First-principles data

MnCdS₂ (P3m1) | GGA-PBEsol (remark: not the ground state) | volumetric mass density 4.193 g/cc | average distance from each atom to its closest neighbor 2.418 Å | lattice parameter along the a axis 4.029 Å | c lattice constant 6.522 Å | min. NN distance for Cd 2.510 Å
WMoS2Se2 (P-6m2) | PBE+D3(BJ) | volumetric mass density 7.501 g/cc | average distance from each atom to its closest neighbor 2.470 Å | lattice parameter along the a axis 3.214 Å | c lattice constant 12.42 Å | average distance from the W site to its 6 nearest neighbors 2.525 Å
Zr₂CaSrO₆ (P4/mmm) | GGA-PBEsol | volumetric mass density 4.831 g/cc | average distance from each atom to its closest neighbor 2.228 Å | lattice parameter along the a axis 5.823 Å | c lattice constant 4.117 Å | average distance from the Zr site to its 6 nearest neighbors 2.059 Å
B2 RuAl (Pm-3m) | r2SCAN meta-GGA | volumetric mass density 8.016 g/cc | average distance from each atom to its closest neighbor 2.583 Å | lattice parameter along the a axis 2.982 Å | average distance from the Al site to its 8 nearest neighbors 2.583 Å [experimental value: density = 7.95 g/cm³ (B2), a = 2.992 Å (diffraction)]
PbGe₉ (Imm2) | r2SCAN meta-GGA | volumetric mass density 5.856 g/cc | average distance from each atom to its closest neighbor 2.482 Å | lattice parameter along the a axis 4.092 Å | unit-cell edge length b 20.52 Å | c lattice constant 5.814 Å | average distance from the Pb site to its 4 nearest neighbors 2.679 Å
Ni₃IrSi₈ (P4/mmm) | GGA-PBE | volumetric mass density 5.893 g/cc | average distance from each atom to its closest neighbor 2.368 Å | lattice parameter along the a axis 3.916 Å | c lattice constant 10.90 Å | average distance from the Ir site to its 8 nearest neighbors 2.452 Å
MnCuCd2 (P4/mmm) | GGA-PBE | volumetric mass density 8.296 g/cc | average distance from each atom to its closest neighbor 2.806 Å | lattice parameter along the a axis 3.076 Å | c lattice constant 7.261 Å | average distance from the Cd site to its 12 nearest neighbors 2.915 Å
NiCoRu₂ (P-6m2) | GGA-PBEsol | volumetric mass density 11.12 g/cc | average distance from each atom to its closest neighbor 2.509 Å | lattice parameter along the a axis 2.612 Å | c lattice constant 8.081 Å | average distance from the Co site to its 12 nearest neighbors 2.555 Å